Calculated properties

Crystal	Space group	System	Theory	Remark	Result	experiment
orthorhombic V2Ga	Cmcm, No. 63	-	PET-MAD-S 1.6 (machine-learned potential)	-	frequency of the lowest Γ-point optical mode (negative values denote imaginary frequencies) 160.0 1/cm	-
monoclinic Ca5N2SeS	Cm, No. 8	-	r2SCAN	-	V/N 21 Å3/atom	-
tetragonal chromium monotelluride (CrTe)	I-4m2, No. 119	-	PBEsol	not the ground state	mean density of states in a window of roughly ±0.4 eV centred on EF 0.438 states/eV per atom; largest local spin magnetic moment μ_spin 3.505 Bohr magnetons; MAE per atom (> 0 for easy axis) 0.351 meV atom⁻¹; magnetocrystalline anisotropy energy density (positive for an easy axis) 2.241 MJ/m³; orbital moment m_orb of the most strongly magnetic element 0.027 Bohr magnetons	CrTe (NiAs type, P63/mmc): ordered moment = 2.45 μB (for Cr); CrTe (phase not stated): magnetic anisotropy constant = 0.55 MJ/m³ (single crystal, 4 K, torque)
tetragonal Fe5RhPt2	I4/mmm, No. 139	-	r2SCAN	doubtful: it includes the strain energy of another functional's geometry	ΔHf -0.1 eV per atom	-
monoclinic Sr2CaGa2As4	C2/m, No. 12	biaxially strained by -1.2% in the (001) plane	r2SCAN	doubtful: the gap is so narrow that the bands may be crossed or inverted	calculated energy band gap 0.1 eV	-
monoclinic PtVMoTe6	Cm, No. 8	-	MS2	doubtful: it includes the strain energy of another functional's geometry	ΔHf -0.4 eV per atom	-
Mn4Si7	P-4c2	-0.8% uniaxial strain along [001]	TM	-	V/N 11 Å3/atom	unstrained Mn4Si7 (P-4c2): volume = 12.12 Å³/atom (diffraction)
tetragonal Zr2AgNi3In2	P-4m2, No. 115	-	PBEsol	-	bulk modulus B 146 GPa	-
MgV2O5	Cmcm	+2.4% uniaxial strain along [001], other dimensions held	vdW-DF-cx	-	net magnetization 0.2 Bohr magnetons per atom	-
orthorhombic dicobalt boride (Co2B)	Fddd, No. 70	spin polarization neglected	r2SCAN	-	unit-cell parameter a 4.033 angstrom; b 7.154 angstrom; c-axis lattice parameter 13.85 angstrom; density 8.555 g/cc; average nearest-neighbor distance 2.076 angstrom	Co2B (I4/mcm): density = 8100 kg/m³
monoclinic C18H10Cl2O2S2	P21/c, No. 14	-	r2SCAN+D4	-	directionally averaged hole effective mass (harmonic mean) 2.791 m_e	-
tetragonal Fe6InSb	P4/mmm, No. 123	biaxially strained by +1.2% in the (001) plane	PBEsol+DMFT	-	largest long-lived d-shell local moment in the paramagnetic state 2.039 Bohr magnetons; largest instantaneous d-shell moment m_inst 2.444 Bohr magnetons	-